| Compound | Symmetry | System | Method | Remark | Result | measured |
|---|---|---|---|---|---|---|
| orthorhombic ordered GeS0.5Se0.5 | Pmc2_1 | - | rVV10 | - | theoretical bandgap 1.09 eV | GeS0.5Se0.5 (alloy, Pnma): band gap 1.28 eV (optical absorption) |
| hexagonal GeC | P-6m2 | - | DFT (PBE) | - | ρ_calc 6.186 g cm⁻³; mean distance to the closest neighbouring atom 2.253 angstrom; a 3.077 angstrom; unit-cell edge length c 2.771 angstrom; shortest Ge–X distance (X any atom) 2.253 angstrom | - |
| Cu3In2AlO6 | C2/m | - | DFT (PBE) | doubtful | orientationally averaged effective hole mass (harmonic average) 4.178 m₀ | - |
| tetragonal WCrO6 | P4/mmm | - | DFT (PBE) | - | ρ_calc 5.248 g cm⁻³; mean distance to the closest neighbouring atom 1.851 angstrom; a 3.758 angstrom; unit-cell edge length c 7.433 angstrom; mean bond length between the Cr site and its 6 nearest neighbours 1.854 angstrom | - |
| trigonal ordered Na0.5Li0.5Te0.25Se0.75 | P3m1 | - | DFT (PBE) | - | formation energy per atom -0.80 eV per atom | - |
| orthorhombic GaTaO4 | Cmc2_1 | biaxially strained by +2% in the (010) plane | PET-OMat-S (machine-learned potential) | - | cell volume per atom 13.2 Å³ per atom | - |
| rhombohedral SnCSi6 | R3m | - | revPBE | - | cell volume per atom 19.4 Å³ per atom | - |
| tetragonal Pb3HgSnS5 | I4mm | P = 2 GPa | DFT (PBEsol) | - | cell volume per atom 23.6 Å³ per atom | - |
| CdHgTe2 | R3m | +3% uniaxial strain along [0001] | DFT (PBE) | - | theoretical bandgap 0.00 eV | - |
| monoclinic ordered Co2Si0.75Ge0.25 | Pm | -1% strain applied along the [010] axis | DFT (PBEsol) | - | total magnetic moment per atom 0.14 μB/atom | - |
| tetragonal MnCo7 | P4/mmm | biaxially strained by +2.4% in the (001) plane | MEAM (force field) | - | cell volume per atom 11.3 Å³ per atom | - |
| wurtzite InAs | P63mc | +3% biaxial strain in the (0001) plane | GFN1-xTB (tight binding) | - | lowest optical-branch frequency at the BZ center (negative for an imaginary mode) 22.14 cm^-1 | - |